First-principles data

K2NaGaH6 (Fm-3m) by r2SCANh -> total magnetic moment per atom 0.00 μB/atom
Th3HgN (Pm-3m) by r2SCAN -> mass density 12.20 g/cm3, atomisation energy per atom 5.37 eV/atom, density of states at the Fermi energy 0.882 per eV per atom
AgBiI4 (Imma) by r2SCAN+rVV10 -> mass density 6.00 g/cm3, energy relative to the most stable decomposition products 18 meV/atom, atomisation energy per atom 2.34 eV/atom
In2CrTe4 (I4/m) by HSE06 -> calculated band gap 1.83 eV
Na2Si3O7 (Cmc2_1) by r2SCAN -> total magnetic moment per atom 0.00 μB/atom
Tl2HgF6 (F-43m) by HSE06 -> calculated band gap 2.91 eV
NaGeVSiO6 (C2) by r2SCAN+U -> calculated minimum direct band gap 1.75 eV
CsLaHf2S6 (C2/m) by r2SCAN -> cell volume per atom 33.3 A^3/atom
GaTeCl (Pnnm) by PBE -> total magnetic moment per atom 0.00 μB/atom
NH4HPCl3 (P-1) by r2SCAN+D4 -> mass density 1.71 g/cm3
LiMnAs (P4_2/mmc) by r2SCAN -> cell volume per atom 17.8 A^3/atom [measured: LiMnAs (P4/nmm): volume 18.72 Å³/atom (diffraction)]
MnAlSb2O6 (P-1) by r2SCAN+rVV10 -> calculated band gap 1.08 eV
YbSb2O4Cl (Pnc2) by r2SCAN -> mass density 6.60 g/cm3, energy relative to the most stable decomposition products -29 meV/atom, atomisation energy per atom 4.55 eV/atom
NaNi2SbO6 (R3) by PBE -> maximum magnetic moment on an individual atom 1.30 Bohr magnetons, saturation magnetisation μ_0M_s 0.00 T, energy by which FM order is favored over the best competing order -18.5 meV per magnetic atom
BaPdF4 (I4/mcm) by PBE -> formation enthalpy -2.58 eV/atom
antimonselite (Sb2Se3) by HSE06 -> calculated band gap 1.42 eV [measured: band gap 1.2 eV (300 K)]
SiHF3 (R3m) by r2SCAN+D4 -> cell volume per atom 14.5 A^3/atom
Gd2Cu9Al8 (R-3m) by r2SCAN -> total magnetic moment per atom 0.00 μB/atom
Na4TaO4Cl (C2/m) by PBE -> cell volume per atom 15.2 A^3/atom
YSc5Ga3 (P6_322) by PBE -> mass density 4.50 g/cm3, energy relative to the most stable decomposition products 28 meV/atom, atomisation energy per atom 4.09 eV/atom, density of states at the Fermi energy 1.30 per eV per atom
Co6P (P4/mmm) by r2SCAN -> mass density 8.20 g/cm3, atomisation energy per atom 4.57 eV/atom, density of states at the Fermi energy 0.934 per eV per atom
Rb2Pb2Se3 (I2_13) by r2SCAN+rVV10 -> cell volume per atom 38.4 A^3/atom
HfRuPt2 (P4/mmm) by r2SCAN -> energy relative to the most stable decomposition products 35 meV/atom
Hg4AsCl4 (C2/m) by r2SCAN+rVV10 -> cell volume per atom 25.9 A^3/atom